r2SCAN predicts that the strontium indium oxide Sr2In2O5 (Pbcm) has a volume per atom of 15.5 Å³ per atom. In the lab, Sr2In2O5 (Ima2) shows a volume of 15.46 Å³/atom (diffraction).
r2SCAN gives PrGeH (Cmcm) a volume per atom of 17.8 Å³ per atom.
HSE06 predicts that the magnesium zinc selenide MgZn7Se8 (F-43m) has a volume per atom of 23.6 Å³ per atom.
r²SCAN+U predicts that NiAsO4 (I41md) has a volume per atom of 9.3 Å³ per atom.
HSE06 gives the barium hafnium titanium oxide Ba2HfTiO6 (Fm-3m) a volume per atom of 13.5 Å³ per atom.
r2SCAN predicts that CdI2-type YbI2 (P-3m1) has a volume per atom of 41.8 Å³ per atom.
r2SCAN predicts that Zr3MoRuGa (P3m1) has a volume per atom of 18.2 Å³ per atom.
r2SCAN gives the calcium zinc oxide Ca2ZnO3 (Cmcm) a volume per atom of 14.5 Å³ per atom.
r2SCAN predicts that TiMo3 (Immm) has a volume per atom of 15.6 Å³ per atom.
r²SCAN+D4 gives CdAs2 (I4122) a volume per atom of 25.0 Å³ per atom.
r²SCAN+U gives CuMn2P2O8 (P-1) a volume per atom of 11.8 Å³ per atom.
r²SCAN+rVV10 predicts that the nickel selenide Ni5Se8 (F-43m) has a volume per atom of 18.3 Å³ per atom.
r2SCAN gives the manganese gallium silicide Mn5Ga2Si (Cmcm) a volume per atom of 14.1 Å³ per atom.
r2SCAN gives the rubidium manganese selenide RbMn2Se4 (P2/m) a volume per atom of 27.7 Å³ per atom.
r2SCAN gives RbAlSi3O8 (P-1) a volume per atom of 14.4 Å³ per atom.
r2SCAN gives intermetallic ZrCo4Al (F-43m) (without spin polarization) a volume per atom of 12.4 Å³ per atom.
r2SCAN predicts that half-Heusler SnAuMg has a volume per atom of 22.2 Å³ per atom. Experiment gives it a volume of 21.95 Å³/atom (diffraction).
r2SCAN gives KCuSn2 (Cmcm) a volume per atom of 27.5 Å³ per atom.
r2SCAN predicts that the bismuth scandium oxide BiScO4 (Cmmm) has a volume per atom of 12.9 Å³ per atom.
r2SCAN predicts that Li2SiSe3 (Cmc2_1) has a volume per atom of 23.1 Å³ per atom.
r2SCAN gives the hafnium aluminum carbide Hf3Al4C6 (R-3m) a volume per atom of 11.9 Å³ per atom.
r2SCAN predicts that Ca4OF6 (P4_2/nmc) has a volume per atom of 14.4 Å³ per atom.
optB86b-vdW predicts that 4H-SnS2 has a volume per atom of 23.1 Å³ per atom.
r²SCAN+rVV10 predicts that Pd5InSe (P4/mmm) has a volume per atom of 16.3 Å³ per atom.